HSE06 run on ZnCdSSe (Pmc2₁) finished: calculated bandgap = 2.3 eV [experiment: Cd0.5Zn0.5S0.5Se0.5 (wurtzite, P63mc): band gap = 2.45 eV (film, 300 K, optical transmission)]